Relaxed structures from a DFT study of interstitial Ni in Si (Fd-3m)

They can include metastable forms and reference structures, such as a clean host or a free molecule. Learned potentials proposed many of the starting structures, and made any amorphous part.

A periodic cell (NiSi54), relaxed in r2SCAN with forces of up to 0.32 eV/Å left:
55
Lattice="8.1665 -8.1665 0 8.1665 0 8.1665 0 -8.1665 8.1665" pbc="T T T"
Si 7.53 -6.131 2.021
Si 4.784 -3.407 2.024
Si 2.037 -0.693 2.012
Si 8.851 -10.211 3.398
Si 6.153 -7.481 3.395
Si 3.416 -4.761 3.392
Si 4.776 -6.126 4.745
Si 2.049 -3.404 4.749
Si 7.483 -3.379 4.739
Si 4.749 -0.648 4.717
Si 7.5 -8.845 4.755
Si 10.204 -6.106 4.786
Si 8.858 -12.929 6.123
Si 6.138 -10.201 6.123
Si 11.567 -10.178 6.092
Si 3.415 -7.477 6.126
Si 8.849 -7.487 6.133
Si 6.14 -4.76 6.099
Si 4.797 -3.357 7.42
Si 7.465 -0.69 7.429
Si 7.5 -11.564 7.471
Si 4.772 -8.843 7.473
Si 10.215 -8.844 7.482
Si 2.053 -6.116 7.478
Si 7.488 -6.115 7.475
Si 12.951 -6.116 7.483
Si 10.216 -3.394 7.474
Si 8.832 -15.711 8.802
Si 6.162 -12.932 8.846
Si 11.631 -12.866 8.792
Si 3.42 -10.21 8.839
Si 8.853 -10.208 8.845
Si 14.299 -10.197 8.836
Si 6.119 -7.474 8.838
Si 11.582 -7.48 8.841
Si 8.854 -4.757 8.839
Ni 10.099 -14.114 9.929
Si 10.231 -11.56 10.184
Si 7.493 -8.832 10.188
Si 12.944 -8.837 10.199
Si 4.755 -6.096 10.175
Si 10.218 -6.118 10.192
Si 7.489 -3.398 10.192
Si 11.534 -15.616 11.545
Si 6.122 -10.186 11.547
Si 8.859 -12.912 11.599
Si 14.289 -12.921 11.561
Si 11.583 -10.203 11.566
Si 8.856 -7.477 11.56
Si 12.94 -11.56 12.925
Si 10.223 -8.833 12.916
Si 7.496 -6.11 12.911
Si 14.283 -15.635 14.26
Si 11.588 -12.921 14.298
Si 8.862 -10.205 14.27

A periodic cell (NiSi54, charge +2), relaxed in HSE06:
55
Lattice="8.1665 -8.1665 0 8.1665 0 8.1665 0 -8.1665 8.1665" pbc="T T T"
Si 7.474 -6.125 2.042
Si 4.76 -3.409 2.042
Si 2.04 -0.694 2.041
Si 8.857 -10.21 3.404
Si 6.125 -7.476 3.405
Si 3.406 -4.761 3.407
Si 7.5 -8.835 4.748
Si 4.759 -6.123 4.764
Si 10.215 -6.122 4.757
Si 2.045 -3.408 4.765
Si 7.467 -3.399 4.765
Si 4.767 -0.7 4.768
Si 8.86 -12.924 6.133
Si 6.14 -10.194 6.09
Si 11.565 -10.212 6.115
Si 3.411 -7.475 6.132
Si 8.851 -7.48 6.114
Si 6.123 -4.769 6.111
Si 7.472 -11.579 7.48
Si 4.753 -8.86 7.481
Si 10.232 -8.826 7.471
Si 2.026 -6.142 7.524
Si 7.506 -6.101 7.473
Si 12.934 -6.124 7.499
Si 4.781 -3.389 7.47
Si 10.21 -3.399 7.503
Si 7.483 -0.689 7.498
Si 6.12 -12.927 8.848
Si 11.585 -12.916 8.792
Si 8.844 -10.184 8.779
Si 6.151 -7.492 8.781
Si 11.566 -7.469 8.846
Si 8.864 -4.77 8.848
Si 8.831 -15.668 8.866
Si 3.408 -10.214 8.85
Si 14.286 -10.213 8.855
Si 10.124 -11.539 10.247
Si 7.486 -8.85 10.223
Si 12.943 -8.814 10.196
Si 4.792 -6.208 10.246
Si 10.217 -6.119 10.22
Si 7.519 -3.391 10.194
Ni 12.241 -12.254 10.904
Si 14.372 -12.963 11.529
Si 11.538 -10.128 11.53
Si 11.556 -15.689 11.583
Si 8.813 -12.944 11.586
Si 6.116 -10.215 11.559
Si 8.848 -7.484 11.557
Si 12.915 -11.586 12.991
Si 10.183 -8.845 12.998
Si 7.487 -6.15 13
Si 14.267 -15.675 14.309
Si 11.551 -12.946 14.312
Si 8.828 -10.235 14.306

A periodic cell (NiSi54, charge +1, net moment 1 μB), relaxed in HSE06:
55
Lattice="8.1665 -8.1665 0 8.1665 0 8.1665 0 -8.1665 8.1665" pbc="T T T"
Si 7.475 -6.124 2.039
Si 4.761 -3.407 2.039
Si 2.041 -0.693 2.037
Si 8.856 -10.211 3.408
Si 6.125 -7.477 3.409
Si 3.404 -4.763 3.409
Si 7.503 -8.832 4.745
Si 10.219 -6.117 4.75
Si 4.758 -6.125 4.761
Si 2.042 -3.409 4.762
Si 7.47 -3.399 4.76
Si 4.766 -0.696 4.763
Si 8.854 -12.928 6.137
Si 6.15 -10.185 6.112
Si 11.567 -10.212 6.119
Si 3.406 -7.48 6.136
Si 8.855 -7.476 6.118
Si 6.122 -4.768 6.117
Si 7.48 -11.575 7.476
Si 4.758 -8.854 7.477
Si 10.23 -8.828 7.465
Si 2.016 -6.151 7.504
Si 7.505 -6.103 7.467
Si 12.932 -6.123 7.495
Si 4.775 -3.394 7.465
Si 10.21 -3.401 7.498
Si 7.478 -0.693 7.494
Si 11.571 -12.93 8.795
Si 8.844 -10.18 8.796
Si 6.155 -7.491 8.797
Si 8.829 -15.67 8.869
Si 6.123 -12.926 8.851
Si 3.41 -10.211 8.853
Si 14.282 -10.218 8.862
Si 11.566 -7.473 8.851
Si 8.861 -4.769 8.853
Si 10.13 -11.542 10.221
Si 7.489 -8.846 10.209
Si 12.938 -8.82 10.197
Si 4.79 -6.204 10.22
Si 10.212 -6.124 10.217
Si 7.513 -3.397 10.196
Ni 12.241 -12.257 10.901
Si 11.561 -15.683 11.582
Si 14.367 -12.961 11.557
Si 8.819 -12.939 11.584
Si 6.12 -10.21 11.562
Si 11.541 -10.133 11.558
Si 8.845 -7.488 11.571
Si 12.929 -11.572 12.987
Si 10.178 -8.845 12.982
Si 7.487 -6.155 12.983
Si 14.269 -15.673 14.315
Si 11.557 -12.941 14.316
Si 8.829 -10.233 14.312

A periodic cell (NiSi54), relaxed in HSE06 with forces of up to 0.15 eV/Å left:
55
Lattice="8.1665 -8.1665 0 8.1665 0 8.1665 0 -8.1665 8.1665" pbc="T T T"
Si 4.728 -3.377 2.028
Si 2.01 -0.66 2.007
Si 7.467 -6.122 2.053
Si 8.829 -10.196 3.38
Si 6.117 -7.498 3.409
Si 3.395 -4.768 3.389
Si 2.047 -3.375 4.717
Si 4.728 -0.694 4.719
Si 7.478 -8.853 4.761
Si 4.757 -6.124 4.751
Si 10.201 -6.13 4.759
Si 7.474 -3.408 4.75
Si 8.91 -12.901 6.099
Si 6.121 -10.214 6.126
Si 11.562 -10.209 6.119
Si 3.405 -7.492 6.121
Si 8.844 -7.497 6.128
Si 6.119 -4.77 6.121
Ni 7.057 -13.857 7.048
Si 7.488 -11.557 7.474
Si 10.204 -8.858 7.485
Si 4.765 -8.848 7.474
Si 2.059 -6.117 7.467
Si 7.481 -6.132 7.475
Si 12.908 -6.14 7.474
Si 4.757 -3.407 7.471
Si 10.2 -3.418 7.474
Si 7.47 -0.71 7.468
Si 8.811 -15.628 8.813
Si 11.574 -12.934 8.85
Si 3.376 -10.194 8.826
Si 14.285 -10.226 8.849
Si 6.126 -7.494 8.847
Si 8.843 -4.777 8.846
Si 6.093 -12.919 8.903
Si 8.849 -10.224 8.855
Si 11.571 -7.504 8.853
Si 10.21 -11.582 10.207
Si 7.49 -8.852 10.203
Si 12.93 -8.862 10.206
Si 4.769 -6.127 10.198
Si 10.204 -6.14 10.201
Si 7.479 -3.418 10.198
Si 11.547 -15.646 11.546
Si 8.843 -12.937 11.574
Si 14.292 -12.942 11.57
Si 6.118 -10.213 11.556
Si 11.57 -10.222 11.575
Si 8.852 -7.501 11.582
Si 12.932 -11.583 12.929
Si 10.211 -8.861 12.932
Si 7.487 -6.131 12.912
Si 14.258 -15.723 14.268
Si 11.564 -12.942 14.291
Si 8.842 -10.226 14.288

A periodic cell (NiSi54, charge -1, net moment 1 μB), relaxed in HSE06 with forces of up to 0.18 eV/Å left:
55
Lattice="8.1665 -8.1665 0 8.1665 0 8.1665 0 -8.1665 8.1665" pbc="T T T"
Si 7.477 -6.12 2.013
Si 4.74 -3.385 2.031
Si 2.02 -0.667 2.031
Si 8.83 -10.208 3.395
Si 6.049 -7.501 3.378
Si 3.374 -4.757 3.388
Ni 7.927 -6.582 4.319
Si 7.473 -8.86 4.738
Si 4.727 -6.125 4.725
Si 10.213 -6.122 4.74
Si 2.024 -3.396 4.738
Si 7.477 -3.369 4.73
Si 4.751 -0.668 4.738
Si 8.829 -12.922 6.113
Si 6.11 -10.194 6.121
Si 11.576 -10.222 6.102
Si 3.382 -7.477 6.115
Si 6.144 -4.794 6.072
Si 8.856 -7.509 6.184
Si 4.772 -3.418 7.428
Si 7.467 -11.563 7.471
Si 10.232 -8.88 7.461
Si 4.748 -8.833 7.47
Si 2.024 -6.122 7.463
Si 7.482 -6.132 7.462
Si 12.919 -6.112 7.472
Si 10.187 -3.393 7.472
Si 7.477 -0.666 7.465
Si 8.827 -15.637 8.837
Si 11.576 -12.934 8.814
Si 3.381 -10.194 8.843
Si 8.84 -10.207 8.831
Si 14.286 -10.222 8.811
Si 6.114 -7.473 8.838
Si 11.561 -7.488 8.828
Si 8.825 -4.763 8.836
Si 6.106 -12.919 8.856
Si 10.222 -11.565 10.159
Si 12.918 -8.871 10.157
Si 7.478 -8.844 10.178
Si 4.751 -6.123 10.185
Si 10.197 -6.126 10.174
Si 7.474 -3.397 10.185
Si 8.855 -12.866 11.549
Si 8.835 -7.481 11.55
Si 11.558 -15.643 11.563
Si 14.275 -12.923 11.557
Si 6.108 -10.188 11.559
Si 11.56 -10.208 11.554
Si 12.913 -11.561 12.92
Si 10.198 -8.844 12.905
Si 7.474 -6.12 12.905
Si 14.275 -15.642 14.281
Si 11.546 -12.925 14.289
Si 8.831 -10.194 14.284

A periodic cell (NiSi54, charge +4), relaxed in HSE06:
55
Lattice="8.1665 -8.1665 0 8.1665 0 8.1665 0 -8.1665 8.1665" pbc="T T T"
Si 7.467 -6.132 2.037
Si 4.758 -3.406 2.05
Si 2.034 -0.701 2.036
Si 8.864 -10.205 3.41
Si 6.13 -7.468 3.412
Si 3.407 -4.761 3.397
Si 7.511 -8.824 4.752
Si 4.759 -6.116 4.764
Si 10.205 -6.134 4.783
Si 2.051 -3.409 4.762
Si 7.471 -3.404 4.763
Si 4.764 -0.698 4.762
Si 8.843 -12.907 6.104
Si 6.188 -10.156 6.129
Si 11.562 -10.208 6.104
Si 3.425 -7.483 6.11
Si 8.85 -7.491 6.141
Si 6.129 -4.775 6.104
Si 4.797 -3.377 7.449
Si 7.486 -11.594 7.509
Si 4.738 -8.851 7.505
Si 10.243 -8.84 7.493
Si 1.975 -6.176 7.485
Si 7.504 -6.096 7.487
Si 12.938 -6.128 7.51
Si 10.204 -3.394 7.509
Si 7.483 -0.678 7.472
Si 11.607 -12.925 8.741
Si 8.868 -10.171 8.828
Si 14.296 -10.202 8.83
Si 6.181 -7.474 8.823
Si 8.863 -4.766 8.85
Si 8.821 -15.678 8.861
Si 6.114 -12.926 8.852
Si 3.405 -10.219 8.85
Si 11.569 -7.471 8.851
Si 10.12 -11.624 10.232
Si 7.48 -8.86 10.243
Si 12.978 -8.806 10.191
Si 4.701 -6.218 10.213
Si 10.221 -6.114 10.22
Si 7.526 -3.361 10.187
Ni 12.239 -12.251 10.896
Si 14.374 -12.881 11.545
Si 8.852 -7.475 11.537
Si 11.523 -15.697 11.588
Si 8.806 -12.977 11.593
Si 6.113 -10.222 11.561
Si 11.634 -10.116 11.568
Si 12.897 -11.582 13.04
Si 10.153 -8.862 12.956
Si 7.463 -6.164 12.952
Si 14.257 -15.663 14.287
Si 11.537 -12.959 14.331
Si 8.83 -10.239 14.293

A periodic cell (NiSi54, charge -2), relaxed in HSE06 with forces of up to 0.14 eV/Å left:
55
Lattice="8.1665 -8.1665 0 8.1665 0 8.1665 0 -8.1665 8.1665" pbc="T T T"
Si 7.479 -6.129 1.991
Si 4.736 -3.38 2.029
Si 2.016 -0.661 2.035
Si 8.834 -10.222 3.396
Si 6.062 -7.482 3.405
Si 3.372 -4.753 3.392
Ni 8.057 -6.706 4.214
Si 7.476 -8.887 4.738
Si 4.726 -6.108 4.726
Si 10.242 -6.124 4.731
Si 2.024 -3.397 4.738
Si 7.46 -3.365 4.728
Si 4.752 -0.671 4.738
Si 8.827 -12.921 6.117
Si 6.109 -10.195 6.13
Si 11.568 -10.216 6.109
Si 3.387 -7.468 6.116
Si 6.124 -4.771 6.089
Si 8.85 -7.494 6.18
Si 7.479 -6.125 7.442
Si 4.755 -3.4 7.44
Si 7.466 -11.563 7.477
Si 10.221 -8.869 7.457
Si 4.745 -8.828 7.472
Si 2.025 -6.124 7.459
Si 12.915 -6.114 7.475
Si 10.183 -3.388 7.472
Si 7.477 -0.67 7.461
Si 8.826 -15.638 8.832
Si 11.565 -12.934 8.822
Si 8.84 -10.205 8.84
Si 14.284 -10.213 8.822
Si 6.117 -7.463 8.83
Si 11.557 -7.489 8.838
Si 8.818 -4.765 8.829
Si 6.103 -12.92 8.863
Si 3.379 -10.192 8.85
Si 10.204 -11.575 10.174
Si 12.929 -8.855 10.175
Si 7.472 -8.838 10.174
Si 4.753 -6.121 10.176
Si 10.194 -6.12 10.173
Si 7.473 -3.397 10.178
Si 8.834 -7.48 11.55
Si 11.573 -15.646 11.562
Si 8.832 -12.88 11.568
Si 14.274 -12.923 11.557
Si 6.104 -10.184 11.561
Si 11.556 -10.207 11.555
Si 12.912 -11.558 12.921
Si 10.196 -8.841 12.911
Si 7.474 -6.122 12.905
Si 14.271 -15.64 14.285
Si 11.545 -12.924 14.295
Si 8.823 -10.199 14.282

A periodic cell (NiSi54, charge +3, net moment 1 μB), relaxed in HSE06 with forces of up to 0.13 eV/Å left:
55
Lattice="8.1665 -8.1665 0 8.1665 0 8.1665 0 -8.1665 8.1665" pbc="T T T"
Si 7.471 -6.13 2.039
Si 4.759 -3.407 2.047
Si 2.037 -0.697 2.04
Si 8.86 -10.207 3.408
Si 6.127 -7.472 3.408
Si 3.406 -4.762 3.401
Si 7.507 -8.827 4.754
Si 4.758 -6.121 4.768
Si 10.209 -6.125 4.773
Si 2.047 -3.41 4.767
Si 7.471 -3.403 4.765
Si 4.765 -0.697 4.764
Si 8.844 -12.919 6.113
Si 6.17 -10.168 6.122
Si 11.563 -10.209 6.108
Si 3.414 -7.488 6.115
Si 8.852 -7.485 6.127
Si 6.126 -4.772 6.108
Si 7.487 -11.583 7.501
Si 4.751 -8.848 7.499
Si 10.237 -8.832 7.486
Si 1.997 -6.166 7.492
Si 7.505 -6.1 7.483
Si 12.937 -6.126 7.506
Si 4.784 -3.387 7.462
Si 10.206 -3.396 7.506
Si 7.481 -0.684 7.486
Si 11.577 -12.935 8.749
Si 6.119 -12.926 8.848
Si 3.407 -10.214 8.847
Si 8.85 -10.172 8.805
Si 14.29 -10.21 8.839
Si 6.167 -7.487 8.802
Si 11.568 -7.472 8.85
Si 8.861 -4.766 8.849
Si 8.826 -15.674 8.859
Si 10.128 -11.583 10.228
Si 7.484 -8.852 10.235
Si 12.96 -8.815 10.198
Si 4.747 -6.211 10.219
Si 10.216 -6.117 10.222
Si 7.519 -3.376 10.197
Ni 12.242 -12.257 10.898
Si 8.848 -7.484 11.545
Si 11.539 -15.688 11.581
Si 8.812 -12.96 11.582
Si 14.368 -12.919 11.551
Si 6.116 -10.218 11.558
Si 11.586 -10.126 11.56
Si 12.922 -11.567 13.033
Si 10.166 -8.85 12.976
Si 7.481 -6.163 12.974
Si 14.262 -15.669 14.294
Si 11.549 -12.949 14.318
Si 8.828 -10.236 14.297

A periodic cell (NiSi54, charge +2), relaxed in DD-RSH-CAM:
55
Lattice="8.1665 -8.1665 0 8.1665 0 8.1665 0 -8.1665 8.1665" pbc="T T T"
Si 7.474 -6.125 2.041
Si 4.76 -3.409 2.042
Si 2.04 -0.694 2.039
Si 8.858 -10.209 3.406
Si 6.126 -7.476 3.407
Si 3.406 -4.761 3.407
Si 7.501 -8.835 4.748
Si 4.76 -6.122 4.762
Si 10.213 -6.123 4.759
Si 2.046 -3.407 4.763
Si 7.467 -3.399 4.763
Si 4.767 -0.7 4.766
Si 8.861 -12.92 6.133
Si 6.143 -10.191 6.098
Si 11.564 -10.211 6.116
Si 3.414 -7.474 6.132
Si 8.849 -7.482 6.117
Si 6.123 -4.77 6.112
Si 7.471 -11.582 7.48
Si 4.75 -8.861 7.481
Si 10.233 -8.827 7.472
Si 2.022 -6.145 7.517
Si 7.505 -6.1 7.473
Si 12.935 -6.124 7.498
Si 4.781 -3.389 7.469
Si 10.209 -3.399 7.502
Si 7.484 -0.687 7.494
Si 11.58 -12.921 8.785
Si 8.84 -10.184 8.778
Si 6.152 -7.495 8.779
Si 11.566 -7.469 8.848
Si 8.831 -15.668 8.867
Si 6.119 -12.927 8.85
Si 3.408 -10.215 8.852
Si 14.288 -10.211 8.853
Si 8.864 -4.77 8.85
Si 10.125 -11.541 10.24
Si 7.485 -8.85 10.223
Si 12.944 -8.815 10.195
Si 4.79 -6.208 10.239
Si 10.217 -6.119 10.22
Si 7.518 -3.39 10.194
Ni 12.242 -12.253 10.903
Si 14.372 -12.962 11.536
Si 11.54 -10.129 11.537
Si 11.555 -15.689 11.584
Si 8.814 -12.945 11.586
Si 6.115 -10.215 11.56
Si 8.848 -7.484 11.557
Si 12.92 -11.582 12.997
Si 10.182 -8.842 12.999
Si 7.491 -6.15 13.001
Si 14.266 -15.675 14.309
Si 11.551 -12.946 14.313
Si 8.828 -10.237 14.306

A periodic cell (NiSi54, charge +2, net moment 2 μB), relaxed in DD-RSH-CAM:
55
Lattice="8.1665 -8.1665 0 8.1665 0 8.1665 0 -8.1665 8.1665" pbc="T T T"
Si 7.472 -6.125 2.036
Si 4.761 -3.407 2.041
Si 2.041 -0.695 2.035
Si 8.86 -10.21 3.411
Si 6.124 -7.475 3.411
Si 3.404 -4.763 3.407
Si 7.519 -8.816 4.745
Si 10.238 -6.097 4.729
Si 4.757 -6.123 4.764
Si 2.045 -3.41 4.765
Si 7.467 -3.399 4.762
Si 4.767 -0.698 4.764
Si 8.851 -12.926 6.128
Si 11.564 -10.212 6.12
Si 6.184 -10.149 6.136
Si 3.408 -7.484 6.127
Si 8.878 -7.454 6.095
Si 6.122 -4.77 6.118
Si 7.482 -11.577 7.485
Si 4.756 -8.85 7.486
Si 10.231 -8.813 7.458
Si 1.982 -6.185 7.479
Si 7.519 -6.102 7.459
Si 12.935 -6.123 7.493
Si 4.761 -3.408 7.474
Si 10.21 -3.398 7.496
Si 7.455 -0.715 7.518
Si 11.528 -12.973 8.751
Si 6.12 -12.926 8.848
Si 3.41 -10.213 8.85
Si 8.831 -10.153 8.776
Si 6.181 -7.503 8.777
Si 11.565 -7.471 8.849
Si 8.813 -15.686 8.869
Si 14.261 -10.239 8.884
Si 8.864 -4.77 8.851
Si 10.103 -11.517 10.184
Si 7.487 -8.847 10.213
Si 12.926 -8.821 10.214
Si 4.817 -6.228 10.184
Si 10.212 -6.124 10.222
Si 7.513 -3.408 10.213
Ni 12.243 -12.255 10.9
Si 11.573 -15.682 11.565
Si 14.395 -12.986 11.594
Si 8.818 -12.928 11.567
Si 6.12 -10.211 11.558
Si 11.514 -10.107 11.595
Si 8.846 -7.488 11.569
Si 12.973 -11.529 13.031
Si 10.151 -8.833 13.003
Si 7.501 -6.182 13.004
Si 14.268 -15.689 14.322
Si 11.571 -12.927 14.306
Si 8.813 -10.235 14.32

A periodic cell (NiSi54, charge +1, net moment 1 μB), relaxed in DD-RSH-CAM:
55
Lattice="8.1665 -8.1665 0 8.1665 0 8.1665 0 -8.1665 8.1665" pbc="T T T"
Si 7.474 -6.124 2.034
Si 4.762 -3.403 2.039
Si 2.043 -0.694 2.036
Si 8.858 -10.213 3.413
Si 6.122 -7.475 3.411
Si 3.404 -4.765 3.408
Si 7.508 -8.825 4.742
Si 10.229 -6.102 4.734
Si 4.758 -6.123 4.764
Si 2.046 -3.41 4.763
Si 7.474 -3.4 4.761
Si 4.767 -0.694 4.76
Si 8.853 -12.928 6.138
Si 6.166 -10.17 6.125
Si 11.567 -10.211 6.124
Si 3.406 -7.48 6.14
Si 8.872 -7.465 6.102
Si 6.124 -4.766 6.124
Si 7.479 -11.574 7.476
Si 4.76 -8.857 7.474
Si 10.226 -8.822 7.46
Si 2.002 -6.163 7.488
Si 7.514 -6.109 7.456
Si 12.932 -6.125 7.489
Si 4.767 -3.402 7.467
Si 10.207 -3.403 7.489
Si 7.461 -0.703 7.512
Si 11.552 -12.951 8.785
Si 3.406 -10.213 8.849
Si 8.83 -10.166 8.793
Si 6.172 -7.506 8.788
Si 8.825 -15.676 8.871
Si 6.12 -12.926 8.851
Si 14.269 -10.233 8.879
Si 11.566 -7.475 8.854
Si 8.859 -4.769 8.853
Si 10.105 -11.52 10.193
Si 7.489 -8.846 10.2
Si 12.931 -8.823 10.203
Si 4.815 -6.237 10.189
Si 10.206 -6.127 10.216
Si 7.512 -3.405 10.204
Ni 12.24 -12.259 10.902
Si 11.568 -15.68 11.577
Si 14.391 -12.981 11.585
Si 8.82 -12.93 11.575
Si 6.126 -10.209 11.565
Si 11.518 -10.101 11.589
Si 8.843 -7.49 11.58
Si 12.948 -11.55 12.998
Si 10.162 -8.83 12.99
Si 7.501 -6.168 12.985
Si 14.274 -15.68 14.319
Si 11.565 -12.934 14.315
Si 8.818 -10.225 14.323

A periodic cell (NiSi54), relaxed in DD-RSH-CAM with forces of up to 0.20 eV/Å left:
55
Lattice="8.1665 -8.1665 0 8.1665 0 8.1665 0 -8.1665 8.1665" pbc="T T T"
Si 4.727 -3.378 2.03
Si 2.009 -0.659 2.006
Si 7.465 -6.12 2.05
Si 8.831 -10.197 3.381
Si 6.117 -7.497 3.409
Si 3.395 -4.768 3.39
Si 2.048 -3.377 4.719
Si 4.729 -0.695 4.72
Si 7.478 -8.854 4.761
Si 4.757 -6.124 4.75
Si 10.202 -6.131 4.759
Si 7.475 -3.408 4.75
Si 8.906 -12.901 6.099
Si 6.123 -10.216 6.127
Si 11.562 -10.21 6.118
Si 3.406 -7.492 6.122
Si 8.844 -7.497 6.128
Si 6.118 -4.77 6.122
Ni 7.051 -13.851 7.044
Si 7.49 -11.556 7.478
Si 10.204 -8.859 7.483
Si 4.766 -8.849 7.474
Si 2.058 -6.116 7.466
Si 7.481 -6.131 7.475
Si 12.908 -6.144 7.477
Si 4.757 -3.406 7.471
Si 10.202 -3.419 7.474
Si 7.469 -0.709 7.466
Si 8.81 -15.627 8.813
Si 11.575 -12.935 8.85
Si 3.376 -10.194 8.828
Si 14.285 -10.226 8.849
Si 6.126 -7.494 8.847
Si 8.843 -4.777 8.847
Si 6.09 -12.916 8.9
Si 8.85 -10.221 8.856
Si 11.568 -7.504 8.854
Si 10.209 -11.582 10.206
Si 7.489 -8.852 10.203
Si 12.931 -8.861 10.205
Si 4.769 -6.127 10.199
Si 10.204 -6.139 10.201
Si 7.479 -3.418 10.198
Si 11.547 -15.648 11.547
Si 8.843 -12.938 11.574
Si 14.294 -12.943 11.572
Si 6.117 -10.212 11.557
Si 11.57 -10.221 11.575
Si 8.852 -7.502 11.58
Si 12.932 -11.583 12.928
Si 10.21 -8.861 12.932
Si 7.49 -6.133 12.911
Si 14.258 -15.72 14.266
Si 11.567 -12.944 14.292
Si 8.843 -10.227 14.289

A periodic cell (NiSi54, charge -1, net moment 1 μB), relaxed in DD-RSH-CAM with forces of up to 0.16 eV/Å left:
55
Lattice="8.1665 -8.1665 0 8.1665 0 8.1665 0 -8.1665 8.1665" pbc="T T T"
Si 7.465 -6.12 1.977
Si 4.734 -3.383 2.035
Si 2.014 -0.657 2.038
Si 8.836 -10.223 3.397
Si 6.061 -7.496 3.399
Si 3.378 -4.76 3.397
Ni 8.128 -6.767 4.105
Si 7.467 -8.899 4.747
Si 4.729 -6.119 4.738
Si 10.255 -6.103 4.735
Si 2.024 -3.406 4.744
Si 7.465 -3.374 4.735
Si 4.755 -0.671 4.743
Si 8.827 -12.924 6.124
Si 6.097 -10.195 6.139
Si 11.564 -10.214 6.105
Si 3.38 -7.479 6.114
Si 6.117 -4.765 6.099
Si 8.85 -7.476 6.157
Si 4.758 -3.404 7.449
Si 7.461 -11.565 7.474
Si 10.209 -8.854 7.452
Si 4.74 -8.826 7.479
Si 2.024 -6.126 7.464
Si 7.479 -6.117 7.465
Si 12.914 -6.11 7.472
Si 10.181 -3.381 7.477
Si 7.471 -0.674 7.463
Si 8.824 -15.644 8.829
Si 11.56 -12.93 8.826
Si 8.834 -10.201 8.827
Si 14.281 -10.212 8.831
Si 6.119 -7.471 8.838
Si 11.553 -7.482 8.831
Si 8.829 -4.762 8.84
Si 6.092 -12.911 8.856
Si 3.376 -10.188 8.854
Si 10.204 -11.561 10.168
Si 12.914 -8.852 10.172
Si 7.476 -8.841 10.181
Si 4.755 -6.118 10.18
Si 10.193 -6.124 10.185
Si 7.475 -3.4 10.185
Si 11.577 -15.644 11.561
Si 8.84 -12.873 11.554
Si 14.272 -12.919 11.56
Si 6.108 -10.189 11.561
Si 11.56 -10.21 11.555
Si 8.826 -7.476 11.562
Si 12.916 -11.558 12.923
Si 10.194 -8.844 12.903
Si 7.466 -6.114 12.913
Si 14.272 -15.641 14.288
Si 11.549 -12.907 14.302
Si 8.826 -10.197 14.279

A periodic cell (NiSi54, charge +4), relaxed in DD-RSH-CAM with forces of up to 0.13 eV/Å left:
55
Lattice="8.1665 -8.1665 0 8.1665 0 8.1665 0 -8.1665 8.1665" pbc="T T T"
Si 7.467 -6.126 2.046
Si 2.036 -0.695 2.042
Si 4.763 -3.407 2.057
Si 8.86 -10.205 3.403
Si 6.127 -7.47 3.405
Si 3.405 -4.766 3.392
Si 7.514 -8.828 4.757
Si 4.761 -6.126 4.775
Si 10.215 -6.126 4.775
Si 2.052 -3.413 4.766
Si 7.47 -3.402 4.778
Si 4.767 -0.695 4.769
Si 8.837 -12.913 6.1
Si 11.569 -10.217 6.102
Si 6.17 -10.14 6.136
Si 3.411 -7.479 6.122
Si 8.86 -7.482 6.121
Si 6.13 -4.78 6.108
Si 7.482 -11.581 7.493
Si 4.746 -8.842 7.509
Si 10.243 -8.841 7.482
Si 1.964 -6.163 7.479
Si 7.511 -6.112 7.487
Si 12.94 -6.129 7.507
Si 4.792 -3.393 7.46
Si 10.212 -3.401 7.512
Si 7.475 -0.69 7.494
Si 11.573 -12.946 8.734
Si 6.124 -12.928 8.838
Si 3.411 -10.219 8.845
Si 8.848 -10.164 8.809
Si 14.288 -10.215 8.84
Si 6.172 -7.493 8.811
Si 11.568 -7.477 8.838
Si 8.862 -4.771 8.845
Si 8.823 -15.678 8.856
Si 10.092 -11.585 10.21
Si 7.483 -8.85 10.232
Si 12.968 -8.815 10.201
Si 4.741 -6.216 10.204
Si 10.224 -6.13 10.225
Si 7.527 -3.381 10.197
Ni 12.22 -12.231 10.893
Si 8.843 -7.48 11.548
Si 11.545 -15.693 11.577
Si 8.814 -12.967 11.585
Si 14.376 -12.913 11.558
Si 6.126 -10.223 11.555
Si 11.59 -10.089 11.587
Si 12.924 -11.556 13.045
Si 10.15 -8.844 12.973
Si 7.482 -6.161 12.965
Si 14.274 -15.672 14.291
Si 11.552 -12.955 14.32
Si 8.832 -10.241 14.301

A periodic cell (NiSi54, charge +4, net moment 2 μB), relaxed in DD-RSH-CAM:
55
Lattice="8.1665 -8.1665 0 8.1665 0 8.1665 0 -8.1665 8.1665" pbc="T T T"
Si 7.468 -6.128 2.042
Si 2.04 -0.698 2.039
Si 4.761 -3.406 2.053
Si 8.864 -10.208 3.404
Si 6.127 -7.471 3.408
Si 3.405 -4.764 3.395
Si 10.244 -6.096 4.745
Si 7.529 -8.808 4.753
Si 4.753 -6.122 4.774
Si 2.046 -3.413 4.772
Si 7.468 -3.399 4.77
Si 4.769 -0.7 4.77
Si 8.837 -12.92 6.107
Si 11.562 -10.215 6.106
Si 3.408 -7.49 6.112
Si 8.884 -7.454 6.093
Si 6.124 -4.776 6.105
Si 6.215 -10.127 6.154
Si 7.493 -11.581 7.506
Si 4.756 -8.843 7.501
Si 10.24 -8.815 7.468
Si 1.95 -6.209 7.46
Si 7.525 -6.099 7.467
Si 12.937 -6.123 7.508
Si 4.762 -3.411 7.474
Si 10.21 -3.393 7.508
Si 7.448 -0.716 7.521
Si 11.527 -13.004 8.707
Si 6.119 -12.922 8.841
Si 3.412 -10.213 8.84
Si 8.834 -10.139 8.777
Si 6.206 -7.507 8.777
Si 11.564 -7.471 8.845
Si 8.867 -4.771 8.842
Si 8.803 -15.694 8.861
Si 14.259 -10.243 8.87
Si 10.078 -11.543 10.176
Si 7.489 -8.852 10.229
Si 12.94 -8.817 10.22
Si 4.791 -6.255 10.162
Si 10.213 -6.122 10.231
Si 7.52 -3.396 10.215
Ni 12.234 -12.243 10.891
Si 6.118 -10.214 11.549
Si 11.561 -15.687 11.559
Si 14.411 -12.96 11.6
Si 8.813 -12.943 11.566
Si 11.546 -10.074 11.625
Si 8.843 -7.483 11.552
Si 10.126 -8.826 13.006
Si 7.495 -6.195 13
Si 12.98 -11.505 13.073
Si 14.259 -15.687 14.311
Si 11.571 -12.925 14.306
Si 8.807 -10.237 14.313
